At the SevenNet-0 (machine-learned potential) level, orthorhombic ordered Al0.5Ga0.5Sb (C222, orthorhombic) shows a cell volume per atom of 24.0 Å3/atom. At the DFT-PBEsol level, HgMg3S2Te2 (P3m1) shows a cell volume per atom of 28.0 Å3/atom. At the MACE-MPA-0 (machine-learned potential) level, tetragonal CdPbS2 (P4/mmm, tetragonal) shows a cell volume per atom of 24.1 Å3/atom. According to DFT-PBE, rhombohedral ordered KCl0.5Br0.5 (R-3m, rhombohedral) has a cell volume per atom of 34.6 Å3/atom. According to DFT (r2SCAN), quartz-type GaAsO4 has a cell volume per atom of 13.8 Å3/atom. Measurements on GaAsO4 (P3121) find a volume of 13.63 Å³/atom (293 K, diffraction). At the PET-OMAD-S (machine-learned potential) level, WMoSi2 (P-3m1) shows a cell volume per atom of 14.6 Å3/atom. According to MACE-MPA-0 (machine-learned potential), vacancy-ordered double perovskite SnCs2I6 has a cell volume per atom of 48.2 Å3/atom. Measurements on it find a volume of 43.67 Å³/atom (293 K, diffraction). At the PET-OMAD-S (machine-learned potential) level, β-SbO2 (C2/c) shows a cell volume per atom of 12.8 Å3/atom. As measured, it has a volume of 12.66 Å³/atom (diffraction). At the CHGNet 0.3.0 (machine-learned potential) level, rhombohedral Ti2NiCoCa6O12 (R32, rhombohedral) shows a cell volume per atom of 12.3 Å3/atom. According to PET-OMAD-S (machine-learned potential), monoclinic Zn2GeSiN4 (Pc, monoclinic) has a cell volume per atom of 10.8 Å3/atom. At the DFT (LDA) level, LuThAl6 (P-6m2) shows a cell volume per atom of 19.3 Å3/atom. At the AM05 level, cubic AuW3 (Fm-3m, cubic) shows a cell volume per atom of 16.0 Å3/atom. At the PBE+D3(BJ) level, rhombohedral Zr2HfSe6 (R-3, rhombohedral) shows a cell volume per atom of 24.3 Å3/atom. According to DFT-PBEsol, stishovite (SiO2) has a cell volume per atom of 7.9 Å3/atom. In experiments on it, the volume is 7.77 Å³/atom (300 K, diffraction). According to DFT-PBE, monoclinic AuPd2Pt12 (C2/m, monoclinic) has a cell volume per atom of 15.7 Å3/atom. According to DFT-PBE, orthorhombic BiAgSCl2 (Cmcm, orthorhombic) has a cell volume per atom of 25.3 Å3/atom. Measurements on it find a volume of 24.02 Å³/atom (diffraction). According to SevenNet-0 (machine-learned potential), SrBa2F6 (P-3m1) has a cell volume per atom of 19.4 Å3/atom. At the PET-MAD-S 1.6 (machine-learned potential) level, monoclinic Sn4LiNaAs4 (P2/m, monoclinic) shows a cell volume per atom of 24.7 Å3/atom. According to SevenNet-0 (machine-learned potential), orthorhombic ZrWSi2 (Pmc21, orthorhombic) has a cell volume per atom of 16.1 Å3/atom. At the PET-OMAD-S+D3(BJ) (machine-learned potential) level, Cu2O (Pn-3m) shows a cell volume per atom of 12.2 Å3/atom. Experimentally, it has a volume of 12.97 Å³/atom (diffraction). According to rev-vdW-DF2, monoclinic Mo4SSe4Te3 (Pm, monoclinic) has a cell volume per atom of 22.0 Å3/atom. At the Stillinger-Weber (force field) level, cubic ordered Zn0.75Cd0.25Te (P-43m, cubic) shows a cell volume per atom of 29.7 Å3/atom. At the DFT-PBE level, periclase (MgO) shows a cell volume per atom of 9.6 Å3/atom. As measured, it has a volume of 9.35 Å³/atom (300 K, diffraction). According to DFT-PBEsol, orthorhombic VHf2NbO8 (C222, orthorhombic) has a cell volume per atom of 12.9 Å3/atom. At the PET-OMAD-S (machine-learned potential) level, monoclinic NaKSiAs2 (C2, monoclinic) shows a cell volume per atom of 26.7 Å3/atom. According to PET-MAD-S 1.6 (machine-learned potential), AuGe2 (Fm-3m) has a cell volume per atom of 20.5 Å3/atom. At the r2SCAN+D3(BJ)-ATM level, rhombohedral MoS2 shows a cell volume per atom of 18.1 Å3/atom. Experimentally, MoS2 (R3m) has a volume of 17.61 Å³/atom (diffraction). At the DFT-PBE level, rock-salt GeC shows a cell volume per atom of 10.5 Å3/atom. According to DFT (r2SCAN), tetragonal CrWNb2N2 (P4mm, tetragonal) has a cell volume per atom of 11.8 Å3/atom. According to DFT-PBE, trigonal MgSiN2 (P3m1, trigonal) has a cell volume per atom of 11.1 Å3/atom. At the DFT-PBE level, hexagonal PbGe2 (P-6m2, hexagonal) shows a cell volume per atom of 30.0 Å3/atom. At the DFT-PBE level, tetragonal ZnCd2Te3 (I-4m2, tetragonal) shows a cell volume per atom of 33.9 Å3/atom.